First-principles data

MACE-MPA-0 (machine-learned potential) run on HfTiGe2Si2 [C2] finished: formation enthalpy = -0.43 eV per atom
DFT-r2SCAN run on wurtzite CdSe [P63mc], (11-20) surface, 8.6 Å film finished: VBM depth below vacuum = 6.12 eV; vs observed: CdSe (P63mc): ionisation energy 6.62 eV (photoemission)
DFT-PBE run on Al6N5P [Cm], neutral V_Al (site 1 of 6), periodic cell with 36 atoms finished: M_tot per cell = 0.999 μ_B, largest local spin magnetic moment μ_spin = 0.396 μ_B
DFT-r2SCAN run on Ti2MoWH2 [Cm], neutral W-on-Mo antisite, 24-atom cell, from the pure elements (remark: doubtful: it includes the strain energy of another functional's geometry) finished: defect formation enthalpy ΔHf = 0.15 eV
DFT-r2SCAN run on Ta2Nb3N5 [P-6m2], O_N (site 3 of 3), with 6.67% oxygen finished: electronic DOS in a window of about ±0.4 eV centered on the Fermi energy = 0.084 states/eV per atom
DFT-PBEsol run on α-cristobalite SiO2 [P41212], (100) surface, 10.1 Å film finished: average distance from each atom to its closest neighbor = 1.618 angstrom, closest atom–atom distance = 1.529 angstrom
DFT-PBEsol run on Zn3SSeTe [P3m1] finished: CBM effective mass = 0.10 m_0
HSE06@PBE run on GeBiSbTe4 [R3m], nanosheet, 2-layer-thick film (remark: doubtful) finished: electron affinity (EA) = 4.07 eV
DFT-r2SCAN run on ZrN, (10-10) film, about 8 Å thick, with V for the outermost Zr finished: calculated band gap Eg = 0.00 eV
DFT-PBEsol run on vanadium digermanide [P6_222], (0001) facet, film thickness 4.4 Å finished: electronic DOS in a window of about ±0.2 eV centered on the Fermi energy = 0.940 states/eV per atom
DFT-PBE run on InAlO3 [R3m], (11-20) facet, film thickness 6.6 Å finished: average distance from each atom to its closest neighbor = 1.892 angstrom, distance between the top and bottom atomic planes of the slab = 6.374 angstrom, closest atom–atom distance = 1.730 angstrom
DFT-PBEsol run on ZrTiN2 [P-6m2], neutral O_i, 36 atoms per supercell, pure elements as reference finished: defect formation enthalpy ΔHf = 0.14 eV
DFT-PBE run on Mg3Zn2O5 [R-3m], Cu substituting for Mg (site 2 of 2), 1 in 12 finished: M_tot per cell = 1 μ_B, largest local spin magnetic moment μ_spin = 0.599 μ_B
DFT-PBE run on Mg4Zn2CdO7 [C2/m] finished: formation enthalpy = -2.00 eV per atom
DFT-PBEsol run on CsGdCdTe3 [Cmcm], neutral Te_i, periodic cell with 36 atoms finished: maximum atomic displacement in the host lattice = 1.344 angstrom
DFT-r2SCAN run on Pd2PtNi3Ge2Si [Pm] (remark: doubtful: it includes the strain energy of another functional's geometry) finished: enthalpy of mixing ΔH_mix from the Pm end members Pt3Ni3Ge2Si and Pd3Ni3Ge2Si = -14.55 meV atom⁻¹